| compound | space group | case | method | remark | result | lab value |
|---|---|---|---|---|---|---|
| Pd3W | I4/mmm | pressure: 10 GPa | HSE06 | - | density of states within about 0.2 eV of the Fermi level 0.472 states/eV per atom; mean Fermi velocity 5.456 10⁵ m/s | - |
| CrVO4-type gallium orthophosphate | - | - | r²SCAN | - | formation energy -2.3 eV/atom | GaPO4 (trigonal, P3121): formation enthalpy = -1413 kJ/mol |
| BiTaNa2O6 | R3 | (0001) biaxial strain, ε = +0.8% | rev-vdW-DF2 | - | energy relative to the unstrained cell 0.931 meV/atom; mean in-plane stress, positive in tension 1.523 GPa | - |
| Co3Ni2Cu | P4/mmm | - | PBEsol+DMFT | - | largest lasting moment of a d shell in the paramagnet 1.163 μB; largest instantaneous moment of a d shell 1.707 μB; mass enhancement of the quasiparticles 2.827 | - |
| CdCa2O3 | Immm | - | MACE-MPA-0 (machine-learned potential) | without LO-TO splitting | highest zone-center phonon 394 cm-1 | - |
| Bi2Cd4O | I4/mmm | - | MACE-MPA-0 (machine-learned potential) | - | volume 24 Å³/atom | - |
| CdZnBeS2Se | P21 | - | PET-OMAD-S (machine-learned potential) | - | transverse speed of sound in a polycrystal 2.618 km/s; elastic Debye temperature 322.3 K | - |
| PbMg2S3 | P-3m1 | (0001) biaxial strain, ε = +1% | r²SCAN | - | lowest optical phonon at the zone centre (negative if imaginary) 67.63 cm⁻¹; mean lattice thermal conductivity at 300 K 2.001 W/(m K); lattice thermal conductivity across the c axis at 300 K 2.080 W/(m K); lattice thermal conductivity along the c axis at 300 K 1.841 W/(m K); mean lattice thermal conductivity at 300 K with a single isotope of each element 2.011 W/(m K) | - |
| CaNbNO2 | P4mm | - | LDA | - | bulk modulus 114 GPa | - |
| Pt4MoTa | Pmmm | - | GGA-PBEsol | - | density of states within about 0.2 eV of the Fermi level 0.575 states/eV per atom; shear modulus (Hill average) 141.3 GPa; Young's modulus (Hill average) 365.6 GPa; Poisson's ratio (Hill average) 0.293; longitudinal speed of sound in a polycrystal 5.013 km/s; transverse speed of sound in a polycrystal 2.710 km/s | - |
| YCaB2O6 | R-3 | - | MACE-MPA-0 (machine-learned potential) | - | volume 13 Å³/atom | - |
| In5PBi2Sb2 | C2/m | - | r²SCAN | - | density of states within about 0.2 eV of the Fermi level 0.384 states/eV per atom | - |
| Pt6HfSi4 | P-6m2 | - | PET-OMat-S (machine-learned potential) | - | elastic constant C44 42.11 GPa; Poisson's ratio (Hill average) 0.392; longitudinal speed of sound in a polycrystal 4.169 km/s; transverse speed of sound in a polycrystal 1.758 km/s; elastic Debye temperature 237.0 K | - |
| Rh2Ti | Cmmm | - | HSE06 | - | formation energy -0.9 eV/atom | - |
| PdNiCo4Fe6 | C2/m | - | rVV10 | doubtful: it includes the strain energy of another functional's geometry | formation energy 0.1 eV/atom | - |
| W3Ti2V | P4/mmm | - | r²SCAN | - | density of states within about 0.2 eV of the Fermi level 1.362 states/eV per atom | - |
| Zr2VMo | R-3m | - | LDA | - | density of states within about 0.4 eV of the Fermi level 1.559 states/eV per atom; largest spin moment on one atom 1.539 μB | - |
| Cd5SSe3Te | R3m | - | PET-MAD-S 1.6 (machine-learned potential) | - | volume 29 Å³/atom | - |
| TiO2(B) | C2/m | +1% uniaxial strain along [010] | GGA-PBEsol | - | lowest optical phonon at the zone centre (negative if imaginary) 109.0 cm⁻¹; mean electronic relative permittivity 6.090; long-wavelength refractive index (mean over directions) 2.468 | unstrained TiO2 (phase not stated): refractive index = 2.7 (in the visible); unstrained TiO2 (rutile, P42/mnm): electronic permittivity = 7.37 (weighted mean over directions) |
| BiSbSe2Te | P21/m | at 3 GPa | vdW-DF-cx | - | theoretical smallest direct gap 0.214 eV | BiSbSe2Te (tetradymite solid solution, R-3m) at ambient pressure: band gap = 0.3 eV (77 K, scanning tunneling spectroscopy) |
| HgCdSeTe | Pm | - | GGA-PBEsol | - | shear modulus (Hill average) 13.83 GPa; Young's modulus (Hill average) 37.71 GPa; Poisson's ratio (Hill average) 0.363; longitudinal speed of sound in a polycrystal 3.061 km/s; transverse speed of sound in a polycrystal 1.418 km/s; elastic Debye temperature 150.8 K | - |
| Fe3Al | Fm-3m | -1% biaxial strain in the (001) plane | GGA-PBEsol | - | magnetic moment 1.4 μB/atom | unstrained Fe3Al (Fm-3m): saturation moment per atom = 1.3 μB |
| YMnIr2Al | I-4m2 | - | HSEsol | not the ground state | magnetic moment 0.8 μB/atom | - |
| TiNbHfN3 | P312 | - | PET-OMat-S (machine-learned potential) | - | bulk modulus 256 GPa | - |
| HgMg3S4 | Cmmm | - | GW (G₀W₀@PBEsol) | - | theoretical smallest direct gap 1.041 eV | - |
| GaAgTe4 | P2/m | at 1 GPa | r²SCAN | - | lattice constant a 5.402 Å; lattice constant b 4.138 Å; lattice constant c 7.384 Å; density 6.925 g/cm³; mean distance to the nearest neighbour 2.785 Å; mean distance from the Ga site to its 6 nearest neighbours 2.850 Å | - |
| YNi4Ge | Cmmm | - | GGA-PBEsol | - | formation energy -0.5 eV/atom | - |
| HfZr3Ta4N4 | I4mm | - | OFR2 | - | formation energy -1.3 eV/atom | - |
| Ga4MgSr | P-6m2 | - | GGA-PBEsol | - | resistivity times mean free path, ρλ (along c) 33.84 10⁻¹⁶ Ω m² | - |
| Cu3AuNi2 | P4/mmm | - | MACE-MPA-0 (machine-learned potential) | - | formation energy 0.0 eV/atom | - |
| Ag2GeTe3 | Cmc21 | - | MACE-MPA-0 (machine-learned potential) | - | formation energy -0.1 eV/atom | - |
| Mo2Ta | Cmme | - | r2SCAN+SOC | - | density of states within about 0.2 eV of the Fermi level 0.521 states/eV per atom | - |